Within rev-vdW-DF2, a neutral native Sb interstitial ($\mathrm{Sb_{i}}$) in Sb$_4$Sn$_3$ (P$\bar{4}$3m, No. 215) (Sb-rich limit, 28-atom supercell) (remark: doubtful: it includes the strain energy of another functional's geometry) is found to have a formation energy E$_f$ of 0.99 eV.

An Au dopant on a Rh site ($\mathrm{Au_{Rh}}$) (8-fold site) in NiRh$_3$Zn$_4$ (P4/mmm, No. 123) (site fraction 1/12) was studied in HSE06 hybrid DFT (remark: doubtful: it includes the strain energy of another functional's geometry), where its ΔE$_{sub}$ equals 0.05 eV.

A neutral Sb-on-P antisite in BaSb2P (C2/m) (32-atom cell, from the pure elements) was studied in optB88-vdW (remark: doubtful: it includes the strain energy of another functional's geometry), where its formation energy E$_f$ equals 0.16 eV.

SiTa$_2$ (I4/mcm, No. 140) was studied in r2SCAN meta-GGA, where its N(E) within ~0.2 eV of E$_F$ equals 0.499 states/eV per atom.

Within DFT (PBEsol), IrPdW$_6$ (Pm$\bar{3}$, No. 200) is found to have a mean atomic volume of 15.4 Å^3/atom.

Within HSE06 hybrid DFT, a neutral Ca vacancy in CaFeOSe (Pnma) (32-atom cell) is found to have a computed maximum gap around the Fermi energy of 0.741 eV, a computed energy gap between occupied and unoccupied states of 0.741 eV, a net spin magnetic moment per cell of 0.000 μB and a max. atomic spin moment m$_s$ of 3.752 μB. As measured, undoped CaFeOSe (orthorhombic layered, corner-shared FeSe2O2 tetrahedra, Pnma) has a band gap of 1.83 eV (single crystal, 300 K, single-crystal optical absorption).

HfS$_2$Se$_4$Zr$_2$ (Cm, No. 8) was studied in r2SCAN+D3(BJ), where its length of lattice vector a equals 13.80 angstrom, its length of lattice vector b equals 3.734 angstrom, its cell parameter along the c axis equals 8.884 angstrom, its ρ$_{calc}$ equals 5.574 g/cm³, its average nearest-neighbour interatomic distance equals 2.606 angstrom and its lattice angle β of the conventional cell equals 105.3 degrees.

Within r2SCAN meta-GGA, a Ni dopant on a Cu site ($\mathrm{Ni_{Cu}}$) in Cu$_2$Pt$_9$W (P4/mmm, No. 123) (site fraction 1/8) is found to have a length of lattice vector a of 3.897 angstrom, a cell parameter along the c axis of 11.62 angstrom, an avg. dopant–NN distance (12 neighbors) of 2.747 angstrom and a relative variation of the volume per atom of -0.006 %.

Within SevenNet-l3i5 (machine-learned potential), neutral B on the Fe site ($\mathrm{B_{Fe}}$) (14-fold site) in B$_5$Fe$_{12}$Si (Immm, No. 71) (36-atom simulation cell, with respect to the elemental phases) is found to have a formation energy E$_f$ of 2.02 eV.

Within r2SCAN meta-GGA, Ni (Fm-3m) is found to have a N(E) within ~0.4 eV of E$_F$ of 1.196 states/eV per atom, a spin polarization near the Fermi level of -76.30 % and a max. atomic spin moment m$_s$ of 0.799 μB. In the lab, Ni (Fm-3m) shows an ordered moment of 0.6 μB (for Ni, reduced to saturation at 0 K).

Within DFT (PBEsol), a (110) slab of Mg$_5$O$_6$Zn (P$\bar{4}$m2, No. 115) (4.0 Å thick film) is found to have a CBM depth below vacuum of 3.30 eV.

Within DFT (PBEsol), a neutral N vacancy (site 2 of 5) in Zr5V2C2N5 (P1) (28-atom cell) (remark: doubtful: the cells may differ in a second way, such as a distortion that only some of them made, so their differences needn't come from the stated change) is found to have a N(E) within ~0.4 eV of E$_F$ of 0.393 states/eV per atom.

Within DFT (PBEsol), AsAuSn (C2, No. 5) is found to have an E$_f$ of -0.08 eV per atom.

A (10$\bar{1}$0) slab of Pd$_2$PtSn$_3$Y$_3$ (P$\bar{6}$2m, No. 189) (6.4 Å thick film) was studied in r2SCAN meta-GGA, where its vacuum work function equals 3.21 eV.

Within r2SCAN+D3(BJ)-ATM+SOC, a (010) slab of Pd$_2$Si$_2$Zr (Cmc2$_1$, No. 36) (22.4 Å thick film) (remark: doubtful: it includes the strain energy of another functional's geometry) is found to have an E$_{surf}$ of 2.18 J m⁻².

Within r2SCAN meta-GGA, neutral Ni on the Al site ($\mathrm{Ni_{Al}}$) (next to 6 Al, 1 Ni, 3 Pt and 4 Ru) in Al$_4$NiPtRu$_2$ (R$\bar{3}$m, No. 166) (32-atom simulation cell, with respect to the elemental phases) is found to have a formation energy E$_f$ of 1.64 eV.

A neutral Ge vacancy ($\mathrm{V_{Ge}}$) (site 3 of 4) in CaGe$_2$ (P$\bar{3}$m1, No. 164) (calculated in a cell of 36 atoms) was studied in DFT (PBEsol), where its N(E) within ~0.4 eV of E$_F$ equals 0.237 states/eV per atom.

Within DFT (PBEsol), ClCs$_3$F$_2$ (P$\bar{3}$m1, No. 164) is found to have a mean atomic volume of 30.5 Å^3/atom.

A (11$\bar{2}$0) slab of AsC$_2$Cr$_4$Ge (P$\bar{6}$m2, No. 187) (5.9 Å thick film) was studied in HSE06 hybrid DFT (remark: doubtful: it includes the strain energy of another functional's geometry), where its E$_{surf}$ equals 1.65 J m⁻².

Within DFT (PBEsol), the (100) surface of Fe4CoPt3 (I4/mmm) (5.6 Å film) is found to have an E$_{surf}$ of 2.59 J m⁻².

A (100) slab of AlAu$_3$Pd$_4$ (I4/mmm, No. 139) (6.1 Å thick film) was studied in r2SCAN+D3(BJ) (remark: doubtful: it includes the strain energy of another functional's geometry), where its E$_{surf}$ equals 1.82 J m⁻².

Li$_4$SSe (P4/mmm, No. 123) was studied in r2SCAN meta-GGA, where its electron effective mass m* equals 0.37 m₀.

Within r2SCAN meta-GGA, a film with its surfaces parallel to the (110) planes of LiNi$_2$Si (t ≈ 10 Å, outermost Li atoms replaced with Cd) is found to have a vacuum work function of 4.23 eV.

A (11$\bar{2}$0) slab of Hg$_2$U (P6/mmm, No. 191) (5.1 Å thick film) was studied in r2SCAN meta-GGA (remark: doubtful: it includes the strain energy of another functional's geometry), where its E$_{surf}$ equals 0.86 J m⁻².

AlGa$_3$La$_4$O$_{12}$ (P$\bar{1}$, No. 2) was studied in DFT (PBEsol), where its G$_H$ equals 88.54 GPa, its VRH Young's modulus equals 227.3 GPa, its Γ-point frequency of the computational cell's topmost phonon branch equals 705.2 cm⁻¹, its excess enthalpy over a mechanical mixture of Pnma LaGaO$_3$ and Pnma LaAlO$_3$ equals 5.001 meV atom⁻¹, its Poisson's ratio ν$_H$ in the Hill approximation equals 0.283 and its longitudinal sound velocity v$_l$ (polycrystalline) equals 6.420 km s⁻¹.

SSe$_2$Sn$_2$Te (C2/m, No. 12) was studied in vdW-DF2, where its computed energy gap between occupied and unoccupied states equals 0.000 eV.

Within r2SCAN meta-GGA, a neutral Rb vacancy ($\mathrm{V_{Rb}}$) (site 2 of 2) in O$_3$Rb$_2$Sn$_2$ (R$\bar{3}$m, No. 166) (calculated in a cell of 28 atoms) is found to have a computed maximum gap around the Fermi energy of 1.539 eV and a computed energy gap between occupied and unoccupied states of 0.000 eV.

Within DFT (PBEsol), a film with its surfaces parallel to the (001) planes of AgRbS$_3$ (about 10 Å thick, orientation given in the ordered crystal's axes, with selenium in place of the outermost sulfur) is found to have a CBM depth below vacuum of 3.32 eV.

Within DFT (PBEsol), a neutral Ga-on-Sc antisite in CaScCu2Ga2 (P-3m1) (36-atom cell) is found to have a N(E) within ~0.4 eV of E$_F$ of 0.447 states/eV per atom.

Within HSE12, Ba$_3$Ga$_2$Pd$_2$ (Immm, No. 71) is found to have a computed energy gap of 0.00 eV.

The (010) surface of Rh2S3 (Pbcn) (8.9 Å film) was studied in r2SCAN meta-GGA, where its vacuum work function equals 5.61 eV.

Within DFT (PBEsol), neutral La on the Y site ($\mathrm{La_{Y}}$) (site 1 of 2) in InLa$_{12}$Y$_3$ (P4/mmm, No. 123) (32-atom simulation cell, with respect to the elemental phases) is found to have a formation energy E$_f$ of -0.04 eV.